Crystal	Symmetry	Case	Method	Remark	Result	expt.
cubic yttria	-	-	PBE	-	sound velocity, longitudinal 6.69 km/s; S-wave velocity VS 3.56 km/s; TD 478 K	longitudinal speed of sound 6.66 km/s (cubic, polycrystal, 298 K, resonance), transverse speed of sound 3.67 km/s (polycrystal, 99.99% dense, ultrasonic pulse-echo), Debye temperature 465 K (cubic, single crystal)
hexagonal rhenium diboride	-	-	HSE06, corrected for spin-orbit coupling	-	E_f -0.47 eV per atom	-
Sr2Nb2O7 (strontium pyroniobate)	Cmc2_1	-	PBE0	-	calculated band gap 5.00 eV	band gap 3.9 eV (layered perovskite)
BaV6O11	P6_3/mmc	-	PBEsol	-	E_f -2.52 eV per atom	-
KH3Se2O6 (potassium trihydrogen selenite)	Pbcn	geometry from r2SCAN plus rVV10 nonlocal correlation	B3LYP	-	calculated direct band gap 6.43 eV	optical gap 4.88 eV (single crystal, 293 K, optical absorption edge)
NdGaO3	Pnma	-	revPBE	-	E_f -2.43 eV per atom	-
Ni2HfGa	Fm-3m	-	LDA	-	net magnetization 0.00 Bohr magnetons per atom	-
bixbyite In2O3	Ia-3	-	r2SCAN	-	E_f -1.85 eV per atom	formation enthalpy -221.3 kcal/mol (298 K)
rock-salt potassium bromide	Fm-3m	-	PBE0	without LO-TO splitting	highest phonon wavenumber at q = 0 (without LO–TO splitting) 105 cm^-1	KBr (Fm-3m): highest zone-centre phonon 115 cm⁻¹ (film, far-infrared transmission)
SrMn2As2	P-3m1	-	r2SCAN	-	calculated band gap 0.41 eV	-
matlockite-type bismuth oxide bromide	-	-	revPBE	it relaxed far from the starting structure; the highest polar mode's	ωTO(Γ) 467 cm^-1	-
BaCrO4	Pnma	-	HSE06+D3	-	bulk modulus 56 GPa	bulk modulus 53 GPa (high-pressure X-ray diffraction in methanol-ethanol)